First-principles data

At the optB88-vdW level, cubic titanium(IV) selenide (TiSe2) in No. 227 shows a calculated band gap of 0.0 eV. When TiSe2 (1T, normal state (1x1x1), P-3m1) is measured, the band gap is 0.08 eV (300 K, ARPES).

At the HSEsol level, cubic SnTlTi6C2 in No. 225 shows a longitudinal speed of sound in a polycrystal of 6.215 km/s, a transverse speed of sound in a polycrystal of 3.253 km/s and an elastic Debye temperature of 443.2 K.

At the r2SCAN+rVV10 level, a Se-for-F substitution (Se_F) in rhombohedral GaTlK2F6 in No. 148 (substituted fraction x = 1/18) shows a substitution energy of 4.9 eV.

At the HSE06 level, the (100) surface of orthorhombic MnMg2Se3 in No. 44 (d_slab = 4.2 Å) (remark: not the ground state) shows a calculated band gap of 3.3 eV.

According to HSEsol, the (100) surface of tetragonal FeSrBa2O6 in No. 87 (d_slab = 8.8 Å) has a net moment of 0.4 μB/atom.

At the HSE12s level, a two-dimensional crystal of monoclinic SnGeSSe3 in No. 11 (layer count 2) (remark: doubtful: differences from other cells or methods may come from unequal k-meshes, smearings or other settings) shows a calculated smallest direct gap of 1.044 eV.

At the PBEsol level, the (11-20) surface of hexagonal HfPo in No. 194 (d_slab = 5.6 Å) shows a surface energy of 0.8 J/m2.

According to r2SCAN, the (100) surface of orthorhombic Zn6Ca5Sr in No. 65 (d_slab = 7.8 Å) has a density of states within about 0.2 eV of the Fermi level of 0.814 states/eV per atom.

According to PBEsol, a Mg-for-Sn substitution (Mg_Sn) in stannite-type SnHgCu2Se4 (substituted fraction x = 1/4) has a calculated gap between filled and empty levels of 0.000 eV.

At the PBEsol level, a neutral Ba vacancy defect (v_Ba) in monoclinic Ir3Ba2O8 in No. 12 (relative to the pure elements, supercell of 26 atoms) shows a defect formation energy of 5.6 eV.

According to r2SCAN, a neutral Ga-on-Au antisite defect (Ga_Au) (10-fold site) in tetragonal Sn2GaAu7Sb2 in No. 139 (24-atom host supercell) has a density of states within about 0.4 eV of the Fermi level of 0.412 states/eV per atom.

According to r2SCAN, the (110) surface of PdNiCu4 in P4/mmm (9.4 Å film) has a surface energy of 1.8 J/m2.

According to r2SCAN, a neutral Ni-on-Ir antisite defect (Ni_Ir) in cubic Ni4IrNb in No. 216 (relative to the pure elements, supercell of 24 atoms) has a defect formation energy of 0.6 eV.

According to r2SCAN+SOC, the (110) surface of tetragonal Cu2Pd3W in No. 123 (d_slab = 7.8 Å) has a work function of 4.7 eV.

At the HISS level, 211 MAX phase vanadium aluminium carbide shows a density of states within about 0.4 eV of the Fermi level of 0.421 states/eV per atom.

According to SG4, the (010) surface of SnZrS3 in Pnma (5.5 Å film) has an ionization energy of 5.7 eV.

According to r2SCAN, a neutral Ni vacancy (next to 6 Cu, 2 Ni and 4 Sn) in Ni3Cu3Sn2 in Pmmm (32-atom cell, from the pure elements) has a defect formation energy of 0.5 eV.

At the EAM (force field) level, monoclinic AgCuPt10 in No. 8 shows a volume of 15 Å³/atom.

According to r2SCAN, trigonal PdRh2Mg6 in No. 164 has an energy of formation of -0.4 eV/atom.

According to HSE06, the (10-10) surface of MAX-phase GaMo2C (d_slab = 5.3 Å) has a work function of 4.5 eV.

According to PBEsol, tetragonal GaCuIn2 in No. 123 has a calculated band gap of 0.0 eV.

According to PBEsol, the (11-20) surface of Co3Zn in R-3m (5.0 Å film) has a mean distance to the nearest neighbour of 2.368 Å, a distance between the film's outermost nuclei of 4.100 Å and a shortest distance between two atoms of 2.320 Å.

According to vdW-DF-cx, tetragonal AgMg2Ca3 in No. 123 has a density of states within about 0.4 eV of the Fermi level of 0.749 states/eV per atom.

According to HSE06+D3, Zr2O2TeS in Imma has a calculated band gap of 1.8 eV.